According to r2SCAN+rVV10, Na₂ScH₄ (R-3m, No. 166) has a formation energy of -0.36 eV per atom.
At the an independent-particle absorption spectrum (r2SCAN+rVV10, shifted to HSE06's gap) level, KCuZrSe₃ (Cmcm, No. 63) shows a birefringence at 589 nm of 1.064, a refractive index at 589 nm of 3.47 and a computed height of the onset of absorption above the band gap of 0.06 eV.
According to DFT-r2SCAN, CaAlB₄ (Cmmm, No. 65) has a width of the hyperbolic range of photon energy of 0.00 eV, a chroma C* of 5, a lightness L* of 65, a redness a* of 3, a yellowness b* of 4 and a least plasma energy over polarisations of 2.69 eV.
According to G0W0@r2SCAN (with r2SCAN's spin-orbit coupling added), BaPb2S3 (Cmcm) has a computed least direct gap by G0W0 with spin-orbit coupling of 1.44 eV and a computed excess of the least direct gap over the band gap by G0W0 with spin-orbit coupling of 0.00 eV.
According to r2SCAN+D4, LaAsTe (Pnma) has a formation energy of -1.52 eV per atom.
At the DFT-r2SCAN level, Sm₂VO₄(PO₄) (Pc, No. 7) (remark: 4f moments left out) shows a magnetic moment of 0.00 μB per atom.
According to DFT-r2SCAN, MgGa₂Te₄ (I-4, No. 82) (remark: without LO-TO splitting) has a highest zone-center phonon of 253 cm⁻¹.
At the optB86b-vdW level, MgGa₂As₂Se₂S₂ (P-3m1, No. 164) shows a magnetic moment of 0.00 μB per atom.
At the r2SCAN+rVV10 level, HgSb₂S₄ (C2/m, No. 12) shows a lowest optical vibration of 32 cm⁻¹, a highest vibration at Γ, with the longitudinal shift of 371 cm⁻¹ and a total width of the hyperbolic ranges of 239 cm⁻¹.
At the DFT-r2SCAN level, Li₂HfH₄ (R-3m, No. 166) shows a formation energy of -0.44 eV per atom.
According to a learned potential, HfNb₄Mo (P-3m1, No. 164) (pair: Mo Nb) has a cost of the cheapest exchange of two atoms by a learned potential, in cells that it relaxed and DFT didn't of -0.19 eV and a height of the lowest other order in the smallest cells, or in any if it lies clearly below the crystal, by a learned potential, in cells that it relaxed and DFT didn't of -25 meV per atom.
At the DFT-HSE06 level, r-boron monosulfide shows a computed band gap of 2.95 eV. Experiment gives BS (R-3m) a band gap of 3.1 eV (rhombohedral layered r-BS, powder, 300 K, UV-visible absorption spectroscopy).